DFT results

Task: estimate the LDA result for CuAu-ordered CuGaS2 [P-4m2] (remark: without LO-TO splitting).
Answer: highest Γ-point phonon frequency 346 cm⁻¹
Experiment gives CuGaS2 (chalcopyrite, I-42d) a highest zone-centre phonon of 372 cm⁻¹ (Raman spectroscopy).

Task: estimate the SevenNet-l3i5+D3(BJ) (machine-learned potential) result for ScPO4 [Cmcm, No. 63] (remark: without LO-TO splitting).
Answer: highest Γ-point phonon frequency 1126 cm⁻¹

Q: What does PBEsol give for CdH12TeO9 [R3, No. 146] (remark: without LO-TO splitting)?
A: The highest Γ-point phonon frequency is 3100 cm⁻¹.

Task: estimate the PET-OMat-S (machine-learned potential) result for ordered Sn0.5Ge0.0625Si0.4375 [P-4, No. 81] (remark: without LO-TO splitting).
Answer: highest Γ-point phonon frequency 403 cm⁻¹

Q: What does MACE-MPA-0 (machine-learned potential) give for CoAg2AuIn2 [P-4m2] (remark: without LO-TO splitting)?
A: The highest Γ-point phonon frequency is 143 cm⁻¹.

Q: What does LDA give for MgCu2-type Al2Pu (remark: not the ground state; without LO-TO splitting)?
A: The highest Γ-point phonon frequency is 437 cm⁻¹.

Task: estimate the PBEsol result for ScSb [P4/mmm, No. 123] (remark: without LO-TO splitting).
Answer: highest Γ-point phonon frequency 194 cm⁻¹

Task: estimate the PET-OMat-S (machine-learned potential) result for ordered In0.6Al0.4P [R3m, No. 160] (remark: without LO-TO splitting).
Answer: highest Γ-point phonon frequency 442 cm⁻¹

Q: What does SevenNet-l3i5 (machine-learned potential) give for AuAgBa2Te2F2 [P-4m2, No. 115] (remark: without LO-TO splitting)?
A: The highest Γ-point phonon frequency is 218 cm⁻¹.

Task: estimate the PET-OMat-S+D3(BJ) (machine-learned potential) result for SnF4 [C2/c, No. 15] (at 1 GPa) (remark: without LO-TO splitting).
Answer: highest Γ-point phonon frequency 508 cm⁻¹

Task: estimate the MACE-MPA-0 (machine-learned potential) result for In4Ti7 [R-3m, No. 166] (remark: without LO-TO splitting).
Answer: highest Γ-point phonon frequency 214 cm⁻¹

Q: What does PBEsol give for Ni2VSi2 [I4/mmm, No. 139] (remark: without LO-TO splitting)?
A: The highest Γ-point phonon frequency is 589 cm⁻¹.